Computed values

HSE06 predicts that ordered Zr<sub>0.5</sub>Ti<sub>0.5</sub>S<sub>0.5</sub>Se<sub>1.5</sub> (Pm) (+0.5% [001] uniaxial strain) has a theoretical smallest direct gap of 0.770 eV.
vdW-DF-C09 gives SnZnSSe (P6<sub>3</sub>mc) a theoretical smallest direct gap of 1.200 eV.
HSE06 predicts that CdPbSSe (R3m) has a theoretical smallest direct gap of 2.013 eV.
DD-PBE0 predicts that lead molybdenum oxide (I4<sub>1</sub>/amd) has a theoretical smallest direct gap of 4.728 eV.
HSE06 predicts that SrAg<sub>2</sub>Se<sub>2</sub> (C2/c) has a theoretical smallest direct gap of 1.454 eV and a hole conductivity effective mass (directional harmonic mean) of 0.670 m0.
r2SCAN gives Mg<sub>2</sub>SiS<sub>4</sub> (P-3m1) a theoretical smallest direct gap of 2.820 eV.
vdW-DF3-opt1 gives AsS<sub>2</sub> (C2) a theoretical smallest direct gap of 2.035 eV.
TASK predicts that In5AlP6 (Pm) (+2.25% biaxial strain in the (010) plane) has a theoretical smallest direct gap of 1.764 eV.
HSE06 predicts that Ga<sub>6</sub>AlN<sub>3</sub>As<sub>4</sub> (Imm2) has a theoretical smallest direct gap of 0.405 eV.
PBEsol gives ZnSbSe2I (C2/m) a theoretical smallest direct gap of 1.371 eV.
SCAN0 gives Pb5HgSe6 (C2/m) a theoretical smallest direct gap of 2.082 eV.
r2SCAN gives In4GaAlAs6 (Cm) (+1.6% biaxial strain in the (001) plane) a theoretical smallest direct gap of 0.210 eV.
PBE0@PBE predicts that zinc telluride (P6<sub>3</sub>mc) (P63mc starting geometry (form 1)) has a theoretical smallest direct gap of 2.814 eV. Experimentally, ZnTe (cubic, F-43m) has a band gap of 2.2 eV (298 K).
GW (G0W0 from HSE06) predicts that Ga2TeSe (Ima2) has a theoretical smallest direct gap of 0.655 eV. As measured, GaTe0.5Se0.5 (alloy, monoclinic, C2/m) has a band gap of 1.8 eV (nanostructure, photoluminescence).
vdW-DF predicts that YSeCl (Pmmn) has a theoretical smallest direct gap of 2.439 eV.
HSE06+D3(BJ) gives ordered GaTe<sub>0.25</sub>Se<sub>0.75</sub> (Cm) (+1.6% [010] uniaxial strain) a theoretical smallest direct gap of 1.419 eV.
HSE06 gives RbNiO<sub>6</sub>I (P312) (at p = 1.5 GPa) a theoretical smallest direct gap of 3.269 eV and a median photon energy of the optical transitions of 6.644 eV.
HSE06+D3(BJ) predicts that elemental selenium (C222<sub>1</sub>) (+0.5% [100] uniaxial strain) has a theoretical smallest direct gap of 2.085 eV. Experimentally, unstrained Se (P3221) has a smallest direct gap of 1.95 eV (at an unstated temperature).
r²SCAN+rVV10 predicts that YAlTa2O8 (P2) has a theoretical smallest direct gap of 4.378 eV.
r2SCAN predicts that ordered Si<sub>0.5</sub>Ge<sub>0.5</sub> (P-3m1) has a theoretical smallest direct gap of 0.979 eV.
HSE06 gives ZrMo<sub>2</sub>Se<sub>4</sub>Te<sub>2</sub> (Cm) (ε<sub>biax</sub> = -1.5% in the (010) plane) a theoretical smallest direct gap of 0.553 eV.
HSE06 gives LiScSn2O6 (R3) a theoretical smallest direct gap of 4.503 eV.
rev-vdW-DF2 predicts that LiH<sub>2</sub>I (P2<sub>1</sub>/m) ((001) plane strained biaxially by +1.5%, remaining dimensions unchanged) has a theoretical smallest direct gap of 4.777 eV.
r²SCAN+rVV10 predicts that stannite CZGeSe (remark: doubtful: the gap is so narrow that the bands may be crossed or inverted) has a theoretical smallest direct gap of 0.114 eV. When Cu2ZnGeSe4 (I-4) is measured, the band gap is 1.38 eV (powder, diffuse reflectance).